Simulation summary

HSE06 gives Ca$_3$P$_6$W$_2$ (I4/mmm) (remark: without LO-TO splitting) a maximum zone-center phonon frequency (no LO-TO splitting) of 498 cm^-1.
OFR2 gives CGaHfTa (P$\bar{3}$m1) (+0.5% biaxial strain parallel to (11$\bar{2}$0)) a theoretical band gap of 0.00 eV.
EAM (force field) gives L12 AgPt$_3$ (-1.6% [001] uniaxial strain) a V/N of 15.0 Å³/atom. Experimentally, unstrained AgPt3 (Pm-3m) has a volume of 14.83 Å³/atom (diffraction).
PBEsol gives Ni$_4$PdZn$_5$ (P4/mmm) a formation enthalpy of -0.32 eV/atom.